Q: What does MACE-MPA-0 (machine-learned potential) give for kesterite Cu₂ZnSnO₄?
A: The elastic constant C44 is 23.02 GPa.

Q: What does PBEsol give for La2Bi [I4/mmm] (+2.25% biaxial strain in the (001) plane)?
A: The volume is 33.7 Å³/atom.

Task: estimate the PBE+U result for Pb₃CrO₄F [I4/mcm].
Answer: lattice constant a 6.877 Å and lattice constant c 12.09 Å

Experimentally, Ni0.75Pd0.25 (alloy, Fm-3m) at ambient pressure has a saturation moment per atom of 0.59 μB.
Q: What does LDA give for Ni₃Pd [Fm3̄m] (at 5 GPa)?
A: The net moment is 0.41 μB/atom.

Q: What does AM05 give for Ba₂CuO₃ [Immm]?
A: The density of states within about 0.2 eV of the Fermi level is 0.117 states/eV per atom.

In the lab, SnO (P4/nmm) shows a band gap of 0.7 eV (indirect, optical absorption).
Q: What does LDA (VWN) give for alpha-tin monoxide [P4/nmm] (remark: doubtful: so small a gap may close between the k-points)?
A: The computed band gap is 0.06 eV.

Task: estimate the r2SCAN result for AlMoPt₂ [Pmm2].
Answer: density of states within about 0.2 eV of the Fermi level 0.541 states/eV per atom and mean Fermi velocity 3.677 10⁵ m/s

Task: estimate the rVV10 result for In8WSSe6 [P3m1] (at 1 GPa).
Answer: density of states within about 0.4 eV of the Fermi level 0.320 states/eV per atom

Q: What does MACE-MPA-0 (machine-learned potential) give for Pd₄GeSi [P6̄m2] (at 6 GPa)?
A: The volume is 14.4 Å³/atom.

Task: estimate the PBE result for MgCuPCl [Pmm2].
Answer: density of states within about 0.2 eV of the Fermi level 0.258 states/eV per atom and mean Fermi velocity 4.657 10⁵ m/s

Q: What does GFN1-xTB (tight binding) give for NbW3S8 [P-6m2] (+2% uniaxial strain along [0001], other dimensions held)?
A: The density of states within about 0.4 eV of the Fermi level is 0.267 states/eV per atom, the energy relative to the unstrained cell is 1.600 meV/atom and the uniaxial stress, positive in tension is 1.421 GPa.

Task: estimate the r2SCAN result for W₅MoN₆ [P6̄m2].
Answer: density of states within about 0.4 eV of the Fermi level 0.510 states/eV per atom

As measured, ZnO (P63mc) at ambient pressure has a volume of 11.90 Å³/atom (298 K, diffraction).
Task: estimate the PET-OMAD-S (machine-learned potential) result for B4 zinc oxide (at 10 GPa).
Answer: volume 11.1 Å³/atom

Q: What does PBE give for TiMoSi2 [P21/m] (-3.6% uniaxial strain along [001], other dimensions held)?
A: The density of states within about 0.2 eV of the Fermi level is 0.440 states/eV per atom.

Q: What does rSCAN give for BiSb [P63mc]?
A: The energy of formation is 0.13 eV/atom.

Q: What does LDA (VWN) give for RhPt [R3̄m]?
A: The density of states within about 0.2 eV of the Fermi level is 1.677 states/eV per atom and the mean Fermi velocity is 4.368 10⁵ m/s.